compound  space group  case  observed  theory  remark  result
AlAs(1 1 0) surface  -  18.1 Å slab  AlAs (zincblende, F-43m): electron affinity 3.5 eV (298 K)  PBE+D3  -  electron affinity (EA) 4.41 eV
Ga3AlIn2N6  P31m, no. 157  -  -  DFT-PBEsol  doubtful  static relative permittivity 11.4
InAlP2  P3m1, no. 156  -  -  DFT-PBEsol  -  cell volume per atom 22.8 Å³/atom
TiSe2O6  P21/c  Ta substituting for Ti, 1 in 4  -  DFT-PBEsol  doubtful  net spin magnetic moment per cell 0.268 μ_B; maximum site-projected spin moment 0.168 μ_B
HfZrS4  P2/m, no. 10  substitutional Sb impurity at the Hf site, on 1 of 4 sublattice sites  -  r²SCAN+rVV10  doubtful: it includes the strain energy of another functional's geometry  substitution energy 5.29 eV
MnW3Co2Ni2  Fmm2  -  -  DFT-r2SCAN  -  density of states within about 0.4 eV of the Fermi energy 0.849 states/eV per atom
CdTe  -  slab cut parallel to the (110) plane, thickness ~12 Å, Se replacing the outermost Te atoms  -  HSE06@PBE  -  ionization potential 5.83 eV
BaSrHf2O6  I-42m  (100) surface, 5.8 Å film  -  DFT-PBE  doubtful: it includes the strain energy of another functional's geometry  surface energy σ 0.99 J m⁻²
MgTiO3  -  slab cut parallel to the (0001) plane, thickness ~9 Å, Ge replacing the outermost Ti atoms  -  DFT-PBE  -  ionization potential 7.20 eV
WGeSn(1 0 0) surface  C2/m, no. 12  8.6 Å slab  -  DFT-PBEsol  -  surface energy σ 1.26 J m⁻²
Cd3ZnTe2Se2  Cmm2  -  -  SevenNet-0 (machine-learned potential)  -  shear sound speed (polycrystalline) 1.510 km s⁻¹; ΘD (elastic) 160.6 K
Zr3CN  R3c, no. 161  neutral N vacancy, 30-atom supercell, referenced to the pure elements  -  DFT-PBE  doubtful: it includes the strain energy of another functional's geometry  energy of formation 3.95 eV
EuAgAs  P63/mmc  neutral As vacancy, 24-atom cell, from the pure elements  -  MACE-MPA-0 (machine-learned potential)  -  energy of formation 2.45 eV
SnSi5C6  P3m1  neutral C vacancy (site 4 of 6), 48-atom cell  -  DFT-PBEsol  -  mean outward relaxation of the nearest neighbours around the defect 0.007 Å; maximum change in position of a host atom 0.147 Å
4H-SnS2  -  substitutional Se impurity at the S site (site 1 of 2), on 1 of 16 sublattice sites  -  SevenNet-0+D3(BJ) (machine-learned potential)  -  substitution energy 0.21 eV
CuAu-ordered Ga2AsP  P-4m2, no. 115  -  Ga2AsP (alloy, F-43m): band gap 2.0 eV (300 K)  GW (G₀W₀@PBE)  -  calculated band gap 1.54 eV